Simulation summary

SnGe4 (C2/m), neutral Ge vacancy (site 4 of 4), 30-atom cell | HSE06 hybrid DFT | near-Fermi-level density of states (DOS, window half-width ≈ 0.4 eV) 0.192 states/eV per atom
TiSi (Cmmm), neutral Ti vacancy, 32-atom cell | HSE06 hybrid DFT | near-Fermi-level density of states (DOS, window half-width ≈ 0.4 eV) 0.429 states/eV per atom
cubic TiTaWAl (F4̄3m) | PET-OMat-S (machine-learned potential) | G_VRH 51.69 GPa | E_VRH 141.2 GPa | c11 210.7 GPa | c12 158.4 GPa | c44 81.34 GPa | νH 0.366
ScFe4Al8 (I4/mmm), neutral Al vacancy (14-fold site), 26-atom cell | SCAN+rVV10 | near-Fermi-level density of states (DOS, window half-width ≈ 0.4 eV) 0.506 states/eV per atom | spin polarisation in the vicinity of the Fermi level -37.53 % | cell spin magnetic moment 14.02 μ_B | maximum site-projected spin moment 2.083 μ_B
Ba4B2N4O (Cmce) | HSE06 hybrid DFT | lattice parameter a 15.76 Å | unit cell dimension b 7.288 Å | c-axis length 7.317 Å [measured: a = 15.753, b = 7.291, c = 7.319 Å (diffraction, on the paper's own axes)]
(101) tetragonal Mg₃PtAu₂ surface (P4/mmm), 12.1 Å film | HSE06 hybrid DFT (remark: doubtful) | near-Fermi-level density of states (DOS, window half-width ≈ 0.2 eV) 0.273 states/eV per atom
trigonal SrVZnF₆ (P312) | r2SCAN+rVV10 | net magnetic moment μ 0.33 μB/atom
tetragonal CaZn₁₁ (I4₁/amd) | DFT-LDA (remark: doubtful: it includes the strain energy of another functional's geometry) | formation energy from the elements -0.18 eV/atom
orthorhombic Ti₅Si (Cmmm) | r2SCAN meta-GGA | near-Fermi-level density of states (DOS, window half-width ≈ 0.4 eV) 1.149 states/eV per atom
HfTaSSe3 (P3m1), neutral S vacancy, 24-atom cell | DFT-LDA | near-Fermi-level density of states (DOS, window half-width ≈ 0.4 eV) 0.344 states/eV per atom
tetragonal LaAl₃Si (I4mm), aluminum-site germanium (5-fold site), 1 in 15 | LAK | near-Fermi-level density of states (DOS, window half-width ≈ 0.4 eV) 0.398 states/eV per atom
monoclinic ordered Cs₀.₇₅Na₀.₂₅Pb (P2₁/m), lead-site antimony (5-fold site), 1 in 16 | r2SCAN meta-GGA (remark: doubtful) | ΔE_sub -0.01 eV
monoclinic As₂Se₃ (C2/m), arsenic-site titanium (6-fold site), 4.17% Ti | HSE06 hybrid DFT (remark: doubtful: a missing or small moment may come from starting with too little spin, or none) | theoretical gap between the highest occupied and lowest unoccupied levels 0.000 eV
orthorhombic Sn₄Sb₃Te (Cmmm), tellurium-site iodine, 1 in 4 | HSE06 hybrid DFT | ΔE_sub 0.01 eV
(010) monoclinic Ca₂N₂I surface (C2/c), 4.1 Å film | DFT (PBEsol) | E_vac − EF 2.60 eV
FePt2 (I41/amd), (001) surface, 11.5 Å film | HSE06 hybrid DFT (remark: doubtful: the cells may be in different spin or electronic states, so their differences needn't come from the stated change) | net magnetic moment μ 1.44 μB/atom
FeAl3Si2 (I4cm), Mn substituting for Fe, 1 in 4 | HSE06 hybrid DFT | near-Fermi-level density of states (DOS, window half-width ≈ 0.4 eV) 0.191 states/eV per atom
(110) tetragonal Hf₄MoPd surface (P4/mmm), 9.4 Å film | r2SCAN meta-GGA | theoretical band-gap energy 0.00 eV
tetragonal Ba₂CoAgN (P4/mmm), neutral cobalt vacancy, 30-atom cell | HSE06 hybrid DFT (remark: doubtful) | cell spin magnetic moment 4.286 μ_B | maximum site-projected spin moment 1.715 μ_B
(110) monoclinic Pd₄AuSn surface (C2/m), 14.2 Å film | PET-OMAD-S (machine-learned potential) | surface energy γ 1.58 J/m2
monoclinic Nb₂Ru₇Al₅ (P2/m), neutral niobium-on-aluminum antisite (next to 6 Al and 8 Ru), 28-atom cell, from the pure elements | MACE-MPA-0 (machine-learned potential) | formation enthalpy 0.44 eV
cubic Mg₂NiAg (Fm3̄m), neutral nickel vacancy, 32-atom cell, from the pure elements | r2SCAN meta-GGA | formation enthalpy 0.08 eV
Nb3Mo2Co (P4/mmm) | DFT (PBEsol) | near-Fermi-level density of states (DOS, window half-width ≈ 0.4 eV) 0.916 states/eV per atom
Hf5S8Se2 (P3m1), neutral Se-on-S antisite (site 8 of 8), 45-atom cell, from the pure elements | r2SCAN+D3(BJ)-ATM | formation enthalpy 0.50 eV
(100) tetragonal TaSiP surface (P4/nmm), 5.1 Å film | mBEEF (remark: doubtful: it includes the strain energy of another functional's geometry) | surface energy γ 2.20 J/m2
tetragonal TiRuAgAl (I4̄m2) | HSE06 hybrid DFT | near-Fermi-level density of states (DOS, window half-width ≈ 0.2 eV) 0.470 states/eV per atom | average Fermi velocity 4.864 10⁵ m/s
rhombohedral ordered Hf₀.₂₅Ti₁.₇₅CN (R3m), titanium-site iron (site 4 of 7), 14.3% Fe | r2SCAN+rVV10 | near-Fermi-level density of states (DOS, window half-width ≈ 0.4 eV) 0.330 states/eV per atom | spin polarisation in the vicinity of the Fermi level -21.65 % | cell spin magnetic moment 1.021 μ_B | maximum site-projected spin moment 1.135 μ_B
monoclinic InBi₃SSeTe₄ (Cm) | r2SCAN meta-GGA (remark: doubtful: it includes the strain energy of another functional's geometry) | formation energy from the elements -0.32 eV/atom
(0001) trigonal Ru₂Co surface (P3̄m1), 12.6 Å film | DFT-LDA | near-Fermi-level density of states (DOS, window half-width ≈ 0.2 eV) 1.477 states/eV per atom | spin polarisation in the vicinity of the Fermi level -5.28 % | maximum site-projected spin moment 0.571 μ_B
orthorhombic Mg₃Au₂In (Pmc2₁), neutral gold vacancy (next to 1 In and 8 Mg), 24-atom cell | v2-sregTM (remark: doubtful) | near-Fermi-level density of states (DOS, window half-width ≈ 0.4 eV) 0.314 states/eV per atom
tetragonal AgCuAl₂Se₄ (I4̄2m) | PET-OMat-S (machine-learned potential) | c44 28.29 GPa | νH 0.335 | aggregate compressional wave velocity VP 4.294 km/s | aggregate shear-wave velocity VS 2.138 km/s | Debye temperature from elastic constants 248.9 K
monoclinic ZrVTe₄ (P2/m), isolated sheet, 1 layer | MACE-MPA-0 (machine-learned potential) (remark: doubtful: it includes the strain energy of another functional's geometry) | formation energy from the elements -0.59 eV/atom